First-principles data

Within DFT-HSE06, Cu3VO4 in I-42m is found to have a calculated energy gap of 1.81 eV. In the lab, Cu3VO4 (I-42m) shows an optical gap of 1.17 eV (roughly, at an unstated temperature, by diffuse reflectance, on a powder). Within DFT-r2SCAN, Hf4TlC3 in P63/mmc is found to have a theoretical density of 13.10 g/cm3, an E_compound − E_competing phases of 2 meV/atom, a cohesive energy per atom of 7.22 eV atom⁻¹ and a DOS(EF) of 0.20 per eV per atom. Ti2AsTe2 in R-3m was studied in r2SCAN+rVV10, where its ΔHf equals -0.94 eV atom⁻¹. Within r2SCAN+rVV10, PbLaSe3 in P21/c is found to have a ΔHf of -1.24 eV atom⁻¹. Ca3Ga4O9 in Cmm2 was studied in DFT-r2SCAN, where its K0 equals 104 GPa. Within DD-r2SCANH with spin-orbit coupling, Ga2SiS in I-42d is found to have an offset of the lowest direct gap above the band gap computed with DD-r²SCANH of 0.21 eV. Within DFT-r2SCAN, CuAl₈Si₇O₂₈ in P1, No. 1 is found to have a ΔHf of -2.90 eV atom⁻¹. Within DFT-r2SCAN, the (0001) surface of Sc2MnFe3 in R-3m is found to have a surface energy of 1.91 J m⁻². Within r2SCAN+rVV10, the (001) facet of beta-V₂O₅ is found to have a valence band maximum below the vacuum level of 9.09 eV. Within DFT-r2SCAN, Zn4Sn4O11 in P1 is found to have a magnetization M of 0.00 μ_B/atom. Within DFT-r2SCAN, the (001) facet of Y₂AuSn intermetallic in Amm2, No. 38 is found to have a surface energy of 0.89 J m⁻². Within r2SCAN+rVV10, strontium zinc oxide (SrZnO₂) in Pnma, No. 62 is found to have a single-particle level of the hole polaron measured from the VBM of 0.65 eV and a STH binding energy of 0.21 eV.